Calculated properties

Formula & Symmetry & System & measured & Method & Remark & Result \\
\hline
Zn$_2$HgSe$_3$ & I2$_1$2$_1$2$_1$ & - & - & DFT (PBEsol) & - & formation energy per atom -0.38 eV per atom \\
ScRhIr$_2$ & P4/mmm & - & - & DFT (PBEsol) & - & mean density of states in a window of roughly ±0.2 eV centred on E$_F$ 0.971 states/eV per atom; average Fermi velocity 4.126 10⁵ m/s; shear modulus (VRH average) 122.2 GPa; polycrystalline Young's modulus (Hill) 315.5 GPa; elastic modulus C$_{11}$ 356.0 GPa; elastic modulus C$_{12}$ 207.3 GPa \\
Cd2HgSeTe2 & Imm2 & - & - & DFT (r2SCAN) & - & reciprocal of the direction-averaged inverse hole effective mass 0.141 m_0 \\
K$_2$GeBr$_4$ & C2/m & -0.5% biaxial strain in the (001) plane & - & DFT (r2SCAN) & - & longest Ge bond length in the first coordination shell 2.842 Å; perpendicular strain ε$_⊥$ along the (001) normal 0.368 % \\
RaPbSO$_6$ & P312 & - & - & PET-MAD-S 1.6 (machine-learned potential) & - & V/N 15.1 Å³/atom \\
Sc$_2$Zr$_2$Au & I4/mmm & - & - & MACE-MPA-0 (machine-learned potential) & - & B$_0$ 74 GPa \\
magnesium sulphide & I$\bar{4}$m2 & on the lattice of MnS & - & DFT (r2SCAN) & - & frequency of the highest optical mode at Γ in the computed cell 374.9 1/cm \\
Ti$_3$C$_2$As & P6$_3$/mmc & - & - & PET-OMat-S (machine-learned potential) & - & B$_0$ 187 GPa \\
ordered Ga$_{0.25}$Al$_{0.75}$N & P$\bar{4}$m2 & - & - & DFT (PBEsol) & - & lowest zone-centre optic mode frequency (negative when imaginary) 181.5 1/cm; isotropic average of the lattice thermal conductivity tensor at room temperature 114.6 W m⁻¹ K⁻¹; κ$_{ph}$(300 K) perpendicular to the c axis 137.3 W m⁻¹ K⁻¹; lattice contribution to the c-axis thermal conductivity at room temperature 68.99 W m⁻¹ K⁻¹; κ$_l$,avg (300 K, no isotope scattering) 118.7 W m⁻¹ K⁻¹ \\
CdHgZn2S4 & R3m & - & - & r²SCAN+D3(BJ)-ATM & - & V/N 22.2 Å³/atom \\
ordered YSi$_{0.5}$Ge$_{1.5}$ & C222$_1$ & - & - & DFT (r2SCAN) & - & formation energy per atom -0.56 eV per atom \\
ordered CdS$_{0.75}$Te$_{0.25}$ & Cm & - & - & N12 & - & effective mass of electrons 0.12 m_0 \\
Zr$_2$Pt$_2$S$_2$Te$_3$Se$_3$ & Cm & - & - & DFT-LDA & - & mean density of states in a window of roughly ±0.4 eV centred on E$_F$ 0.251 states/eV per atom \\
LaPtZn & P6$_3$/mmc & - & - & DFT (PBEsol) & without LO-TO splitting & highest Γ-point phonon frequency 197 1/cm \\
MnCoAl$_4$ & P4/mmm & - & - & DFT (r2SCAN) & - & mean density of states in a window of roughly ±0.4 eV centred on E$_F$ 0.267 states/eV per atom; spin polarisation of the electronic states near the Fermi level -58.17 %; frequency of the highest optical mode at Γ in the computed cell 455.7 1/cm; max. atomic spin moment m$_s$ 1.043 μB \\
Sb$_3$Se$_2$ & R$\bar{3}$m & -3.6% biaxial strain in the (0001) plane & - & DFT (PBEsol) & - & lowest zone-centre optic mode frequency (negative when imaginary) 41.18 1/cm \\
BaCuZnAs$_2$ & I$\bar{4}$m2 & - & - & rSCAN & - & formation energy per atom -0.68 eV per atom \\
InGa$_3$AlAs$_2$Sb$_3$ & Cm & at 6 GPa & - & hybrid DFT (HSE06) & without LO-TO splitting & highest Γ-point phonon frequency 365 1/cm \\
InBiO$_4$ & P2/c & - & - & DFT (r2SCAN) & without LO-TO splitting & highest Γ-point phonon frequency 666 1/cm \\
HfVTa$_4$Nb$_4$ & P$\bar{1}$ & - & - & PET-OMAD-S (machine-learned potential) & - & B$_0$ 152 GPa \\
InGaS3 & Cmc21 & +0.75% biaxial strain in the (010) plane & - & rVV10 & - & lowest zone-centre optic mode frequency (negative when imaginary) 39.81 1/cm \\
Ca$_2$RuH$_6$ & Fm$\bar{3}$m & - & - & DFT (PBEsol) & - & B$_0$ 61 GPa \\
CsCdZn$_3$As$_3$ & Pmm2 & - & - & DFT-LDA & doubtful: it includes the strain energy of another functional's geometry & formation energy per atom -0.22 eV per atom \\
Cd3Zn5S5Se3 & P3m1 & - & - & LAK & doubtful: it includes the strain energy of another functional's geometry & formation energy per atom -0.94 eV per atom \\
CuGaTeSe & Cc & - & CuGaTeSe (I-42d): band gap 1.4 eV (film, optical transmittance and reflectance) & mBJ & - & calculated E$_{gap}$ 1.03 eV \\
NaSrSCl & R3m & - & - & DFT (PBEsol) & - & lowest zone-centre optic mode frequency (negative when imaginary) 111.5 1/cm; relative permittivity ε$_r$ (electronic contribution, averaged over directions) 3.553; isotropic average of the lattice thermal conductivity tensor at room temperature 2.194 W m⁻¹ K⁻¹; κ$_{ph}$(300 K) perpendicular to the c axis 2.710 W m⁻¹ K⁻¹; lattice contribution to the c-axis thermal conductivity at room temperature 1.161 W m⁻¹ K⁻¹; κ$_l$,avg (300 K, no isotope scattering) 2.204 W m⁻¹ K⁻¹ \\
In3Al4As7 & R3m & - & - & hybrid DFT (HSE06) & - & formation energy per atom -0.49 eV per atom \\
Ni3Ge & P63/mmc & -1.2% uniaxial strain along [1-100] & - & DFT (r2SCAN) & without LO-TO splitting & highest Γ-point phonon frequency 302 1/cm \\
TiVMoCo & F$\bar{4}$3m & - & - & DFT-LDA & - & V/N 12.9 Å³/atom \\
irarsite (IrAsS) & P213 & - & - & DFT (r2SCAN) & - & V/N 16.4 Å³/atom \\
PbTi2SnO6 & R3m & - & - & DFT (r2SCAN) & - & V/N 12.6 Å³/atom \\
Sc$_2$CoAl$_8$ & P4/mmm & - & - & SCAN & - & V/N 16.3 Å³/atom \\